Computed values

At the MACE-MPA-0 (machine-learned potential) level, Pd3AgCuIn intermetallic in P3m1 (remark: without LO-TO splitting) shows a highest phonon wavenumber at q = 0 (without LO–TO splitting) of 181 1/cm.
According to PBEsol, Sn2HfZrO6 (tin hafnium zirconium oxide) in R3m has a calculated energy band gap of 2.6 eV.
According to PBE+D3(BJ), orthorhombic zinc monoarsenide (remark: doubtful: the k-points may have missed a band edge, or a crossing of bands) has a calculated smallest direct gap of 0.610 eV.
At the r²SCAN level, ZrTiPd2Sn2 in P-4m2 (at 2 GPa) shows a calculated energy band gap of 0.6 eV.
At the PBEsol level, a sheet of AlPS4 (on the lattice of CrPS4) shows an E_vac − E_CBM of 4.1 eV.
At the PBE level, sodium bismuth disulfide in R-3m (-1% biaxial strain in the (0001) plane) shows a lowest zone-center optical phonon frequency (negative if imaginary) of 86.06 1/cm.
At the MACE-MPA-0 (machine-learned potential) level, Ti2NaCAs in P4mm (-2.4% uniaxial strain along [100]) shows an energy difference ΔE with respect to the unstrained lattice of 2.107 meV per atom and a tension-positive uniaxial stress of -1.359 GPa.
According to SevenNet-0+D3(BJ) (machine-learned potential), ordered HfS1.2Se0.8 in Cm (-3% biaxial strain in the (001) plane) has a V/N of 22 A^3/atom.
At the HSE06@PBE level, ZnCdSSe in P3m1 (-1.6% uniaxial strain along [0001]) shows a calculated energy band gap of 1.6 eV. When Cd0.5Zn0.5S0.5Se0.5 (wurtzite, P63mc) is measured, the band gap is 2.43 eV (film, 300 K, optical transmission).
At the r²SCAN level, ordered SnS1.25Se0.75 in R3m (-2.25% uniaxial strain along [1-100]) shows a V/N of 25 A^3/atom.
At the r2SCAN+D3(BJ) level, AlB2P3 in P-3m1 shows a V/N of 16 A^3/atom.
At the PBE+D3(BJ) level, lithium aluminum iodide in P21/m shows a ΔE vs. P-4m2 order of -156.3 meV per atom.
According to WC, silicon(IV) oxide in P6222 (-0.5% uniaxial strain along [0001]) has an energy difference ΔE with respect to the unstrained lattice of 0.107 meV per atom and a tension-positive uniaxial stress of -0.498 GPa.
According to B3LYP, sodium metaantimonate in R3c has a calculated smallest direct gap of 3.330 eV. In experiments on NaSbO3 (ilmenite, R-3), the band gap is 3.6 eV.
According to SCAN, MgZrTiO5 (magnesium zirconium titanium oxide) in Amm2 (+1.5% shear strain between [100] and [010]) has an energy difference ΔE with respect to the unstrained lattice of 0.720 meV per atom and a tangential stress of 1.231 GPa.
At the PBE+D3(BJ) level, zirconium chloride in P2/c (+2.4% biaxial strain in the (010) plane, other dimensions held) (remark: without LO-TO splitting) shows a highest phonon wavenumber at q = 0 (without LO–TO splitting) of 393 1/cm.